[r2SCAN] Nb2Ru3Sn2 [R3m], +2.25% shear strain between [1-100] and [11-20]: calculated bandgap = 0.21 eV
[optPBE-vdW] MnS2 [P6_3mc, hexagonal], -3.6% biaxial strain in the (0001) plane, other dimensions held: calculated bandgap = 0.00 eV [experiment: unstrained MnS2 (Pa-3): band gap 2.0 eV (approximate value quoted from Zhou et al.)]